Simulation summary

## Zn4CdMg3O8 (space group P3m1)
MACE-MPA-0 (machine-learned potential) results
incompressibility: 114 GPa

## Al4In2PAs5 (space group P3m1), zinc atom occupying an aluminum lattice site (next to 2 Al, 3 As and 3 P), 1 in every 12 substituted
PBE+D3 results
density of states within about 0.4 eV of the Fermi energy: 0.347 states/eV per atom

## (0 1 0)-oriented β-ZrSi surface, 14.8 Å thick layer
LDA results
density of states within about 0.2 eV of the Fermi energy: 0.707 states/eV per atom

## TaSi3C4 (space group P3m1), nitrogen atom occupying a carbon lattice site (site 2 of 8), 4.17% N doping
r²SCAN results
remark: doubtful: the average over energy may be far from the value at the Fermi level itself, and can even change the other way
density of states within about 0.4 eV of the Fermi energy: 0.134 states/eV per atom

## ZrHfSi2S2 (space group Imma)
PW91 results
remark: doubtful: it includes the strain energy of another functional's geometry
enthalpy of mixing ΔH_mix from the P4/nmm end members ZrSiS and HfSiS: -0.201 meV per atom

## Bi2BrI5 (space group Cm)
PBE+D3(BJ) results
mean interlayer d-spacing: 6.871 Å

## Sn2SiGe3 (space group Cm)
r²SCAN results
mean atomic volume: 26.0 A^3/atom

## Ge2SbGaTe5 (space group P3m1), neutral antimony-on-tellurium antisite defect (next to 3 Ga), supercell of 36 atoms
optB88-vdW results
density of states within about 0.4 eV of the Fermi energy: 0.326 states/eV per atom

## TiHfO4 (space group Pc), neutral oxygen-site vacancy (next to 2 Hf and 2 Ti), 24-atom cell, chemical potentials of the pure elements
MACE-MPA-0 (machine-learned potential) results
remark: doubtful: a label or description may not fit the structure that was computed
formation energy E_f: 5.53 eV

## B20 NiSi (space group P2_13)
r²SCAN results
mean atomic volume: 11.1 A^3/atom
experiment: NiSi (Pnma): volume = 12.10 Å³/atom (diffraction)

## rock-salt CdS (space group Fm-3m)
PBE results
isotropic aggregate V_P: 4.494 km/s
S-wave velocity of the polycrystalline material: 2.408 km/s
elastic-constant Debye temperature T_D: 291.1 K
experiment: CdS (P63mc): Debye temperature = 216 K (calorimetric, low-temperature limit, T = 0; Mn impurity present); CdS (hexagonal, point group 6mm, P63mc): longitudinal speed of sound = 4500 m/s (single crystal, extensional mode); CdS (wurtzite, P63mc): transverse speed of sound = 1.84 km/s

## wurtzite CuCl (space group P63mc), (10-10) surface, 10.0 Å film
PBEsol results
theoretical energy gap: 1.24 eV
experiment: bulk CuCl (phase not stated): band gap = 3.4 eV (4.2 K, direct)

## BiGa6PO14 (space group R3m)
HSE06 results
theoretical energy gap: 2.30 eV

## Ag2F (space group P-3m1), nitrogen atom occupying a fluorine lattice site, 1 in every 9 substituted
LDA results
remark: doubtful
density of states within about 0.4 eV of the Fermi energy: 0.193 states/eV per atom

## AlB2-type HfB2, aluminum atom occupying a boron lattice site, (0001)-oriented, in-plane biaxial strain of +1.6%, 1 of 16 sites doped
LAK results
remark: doubtful: it includes the strain energy of another functional's geometry
ΔE_sub: 3.80 eV

## AlScGaInO6 (space group Cm)
LDA results
electron effective mass m*: 0.35 m₀

## GaAlNi2Na4F14 (space group C2/m)
r²SCAN results
remark: not the ground state
largest atomic spin magnetic moment: 1.720 μ_B

## Ni7Pt5Fe4 (space group Cmm2)
PBE results
magnetization M: 1.19 Bohr magnetons per atom

## Li2AgP (space group P63/mmc), (0001) surface, 11.5 Å film
PW91 results
surface formation energy: 0.44 J m-2

## Al3Zn (space group Pm-3m), (111) surface, 11.6 Å film
PBE results
remark: doubtful
density of states within about 0.2 eV of the Fermi energy: 0.447 states/eV per atom

## InAuO2 (space group R-3m), neutral gold-on-indium antisite defect, supercell of 28 atoms
r²SCAN results
average outward movement of the atoms coordinating the defect site: 0.080 Å
largest displacement magnitude among host-lattice atoms: 0.080 Å

## (0 0 1)-oriented Al5Cu surface (space group P2/m), 13.3 Å thick layer
PW91 results
remark: doubtful: it includes the strain energy of another functional's geometry
surface formation energy: 0.78 J m-2

## ZrSSe, neutral selenium-site vacancy in a sheet, 36-atom cell, chemical potentials of the pure elements
PET-OMat-S (machine-learned potential) results
formation energy E_f: 2.15 eV

## Ti5TlSe8 (space group C2/m), neutral native thallium interstitial, 28-atom cell, chemical potentials of the pure elements
PBE results
formation energy E_f: 1.89 eV